Calculated properties

## BaSn2Te3 (P-3m1)
hybrid DFT (HSE06) results
calculated minimum direct band gap: 1.143 eV

## CaF2 (P4_2/mnm)
hybrid DFT (HSE06) results
calculated minimum direct band gap: 8.910 eV
measured: CaF2 (Fm-3m): smallest direct gap = 12.1 eV (far-UV reflectance)

## CaPb3Se4 (Cmmm)
hybrid DFT (HSE06) results
calculated minimum direct band gap: 1.050 eV

## HfZrN2O (I4mm), uniaxial strain ∥ [110]: +1%
mBJ results
calculated minimum direct band gap: 2.872 eV

## YHfNbO6 (P-31c), on the lattice of LaHfNbO6
hybrid DFT (HSE06) results
calculated minimum direct band gap: 5.081 eV

## AgAlC4N4 (P-43m)
DD-RSH-CAM results
calculated minimum direct band gap: 8.994 eV

## Cd2HgBeS4 (Pmm2)
r2SCAN0+SOC results
calculated minimum direct band gap: 2.852 eV

## 4H-ZnS, external pressure of 2.5 GPa
evGW@r2SCAN results
calculated minimum direct band gap: 4.202 eV
measured: ZnS (4H, P63mc) at ambient pressure: band gap = 3.85 eV

## AgInSTe (I2_12_12_1)
GW (G₀W₀@HSE06) results
calculated minimum direct band gap: 1.228 eV

## 3R-CuAlO2, uniaxial strain ∥ [0001]: -2%
MS-PBEl results
calculated minimum direct band gap: 2.620 eV

## CaLaZnNbO6 (P1)
DFT (PBEsol) results
calculated minimum direct band gap: 3.225 eV

## W4S3Se5 (P3m1), biaxially strained by -2.4% in the (0001) plane
GFN1-xTB (tight binding) results
remark: doubtful: it relaxed to a cell whose proportions differ from the given one's by over 8%
calculated minimum direct band gap: 1.085 eV